First-principles data

YTeF in P63/mmc, +2.4% uniaxial strain along [11-20] by DFT-PBEsol -> calculated VBM–CBM gap 0.28 eV
tetragonal Hg₂S₇Zn₅ in #119, -3% biaxial strain in the (001) plane by DFT-HSE06 -> calculated VBM–CBM gap 1.67 eV
tetragonal CaS₅Sr₄ in #139 by WC -> calculated VBM–CBM gap 2.35 eV
rhombohedral Hg₂Mg₅Se₃Te₄ in #160 by DFT-HSE06 -> calculated VBM–CBM gap 1.25 eV
trigonal Mg₆S₂SeTe₃ in #157, -0.5% biaxial strain in the (0001) plane by TASK -> calculated VBM–CBM gap 3.77 eV
tetragonal Hg₂Mg₂Sr in #139 by MS-PBEl -> calculated VBM–CBM gap 0.00 eV
orthorhombic zinc telluride (ZnTe) in #62, at 2 GPa by DFT-PBEsol -> calculated VBM–CBM gap 0.70 eV [measured: ZnTe (phase not stated) at ambient pressure: band gap 2.26 eV (300 K, direct; zincblende and wurtzite not distinguished)]
tetragonal AlV₃ in #123 by DFT-HSE06 -> calculated VBM–CBM gap 0.00 eV [measured: AlV3 (A15, Pm-3n): band gap 0 eV (a metal, no gap)]
monoclinic KS₂ScSe₂Si in #4 by DFT (LDA) -> calculated VBM–CBM gap 1.75 eV
rhombohedral In₄SSe in #166, at 4 GPa by DFT-PBEsol -> calculated VBM–CBM gap 0.00 eV
monoclinic BiS₃Sb in #9 by DFT-HSE06 -> calculated VBM–CBM gap 1.03 eV
tetragonal HgO₆Ta₂ in #136, +3% biaxial strain in the (001) plane, other dimensions held by DFT (LDA) -> calculated VBM–CBM gap 1.90 eV
Ga₄S₂SeTe, two-dimensional crystal, +1.5% uniaxial strain along a shortest lattice vector by DFT-PBEsol -> calculated VBM–CBM gap 1.55 eV
güggenite (Cu₂MgO₃), -1% uniaxial strain along [100] by DFT-PBEsol -> calculated VBM–CBM gap 0.00 eV [measured: unstrained Cu2MgO3 (Pmmn): band gap 1.0 eV]
rhombohedral Ag₃IrSr₄ in #166 by HISS -> calculated VBM–CBM gap 0.00 eV
C12H14MnN4O14 in P-1, at 1.5 GPa by DFT-HSE06 -> calculated VBM–CBM gap 0.61 eV
rhombohedral InSc₂Te in #160 by r2SCAN+rVV10 -> calculated VBM–CBM gap 0.00 eV
triclinic GaInSe₃TeZn in #1, P1 order with 67% unlike pairs by GW (G0W0@r2SCAN) -> calculated VBM–CBM gap 2.06 eV
orthorhombic CaCu₃O₄ in #65, -1.5% uniaxial strain along [010] by r2SCAN+D3(BJ) -> calculated VBM–CBM gap 0.41 eV
tetragonal Co₂GeNb₂Si in #115, +2.4% uniaxial strain along [001] by MS-PBEl -> calculated VBM–CBM gap 1.05 eV
tetragonal Al₃Co₄Si in #123 by DFT-r2SCAN -> calculated VBM–CBM gap 0.00 eV
tetragonal Al₃CoIr₂ in #123 by DFT (LDA) -> calculated VBM–CBM gap 0.00 eV
tetragonal Cu₂Ni₅V in #139 by OFR2 -> calculated VBM–CBM gap 0.00 eV
Hf4SnS3Se7 in P3m1, -0.8% uniaxial strain along [1-100] by rev-vdW-DF2 (remark: doubtful: the gap is so narrow that the bands may be crossed or inverted) -> calculated VBM–CBM gap 0.08 eV